DFT results

At the r²SCAN0 level, ZrB12 (space group Fm-3m, #225) shows a C33 of 443 GPa, a C44 of 279 GPa and a C66 of 279 GPa. As measured, it has a C44 of 265 GPa (low-temperature measurement).

At the rev-vdW-DF2 level, cubic BaTiO3 (space group Pm-3m) shows a C33 of 305 GPa, a C44 of 125 GPa and a C66 of 125 GPa. As measured, it has a C44 of 119 GPa (cubic).

According to vdW-DF2, orthorhombic perovskite ZrCaO3 has a C33 of 245 GPa, a C44 of 77.6 GPa and a C66 of 85.7 GPa.

According to r²SCANh, perovskite KMgF3 (space group Pm-3m) has a C33 of 152 GPa, a C44 of 51.2 GPa and a C66 of 51.2 GPa. Experimentally, it has a C44 of 50 GPa (298 K, ultrasonic pulse superposition).

At the r²SCAN+rVV10 level, inyoite (CaB3O3(OH)5·4H2O) shows a C33 of 57.0 GPa, a C44 of 22.8 GPa and a C66 of 14.2 GPa.

At the vdW-DF2 level, fcc Pd shows a C33 of 143 GPa, a C44 of 43.8 GPa and a C66 of 43.8 GPa. Experimentally, Pd (Fm-3m) has a C44 of 72 GPa (fcc, 300 K).

According to RPBE, rock-salt YbTe has a C33 of 82.4 GPa, a C44 of 18.2 GPa and a C66 of 18.2 GPa.

At the r²SCAN+D3 level, CdSb (space group Pbca, #61) shows a C33 of 78.5 GPa, a C44 of 14.5 GPa and a C66 of 24.2 GPa.

At the PBE+D3 level, Cs2CuCl4 (space group Pnma) shows a C33 of 23.3 GPa, a C44 of 0.9 GPa and a C66 of 3.5 GPa.

At the DFT-PBEsol level, A15 V3Ge shows a C33 of 252 GPa, a C44 of 56.6 GPa and a C66 of 56.6 GPa. Experiment gives it a C44 of 70 GPa (A15).

According to DFT-PBEsol, monazite CePO4 has a C33 of 180 GPa, a C44 of 49.3 GPa and a C66 of 44.8 GPa.

According to revPBE+D3, cubic BaF2 (space group Fm-3m) has a C33 of 83.8 GPa, a C44 of 21.9 GPa and a C66 of 21.9 GPa. Measurements on BaF2 (Fm-3m) find a C44 of 25.3 GPa (frankdicksonite, single crystal, 298 K).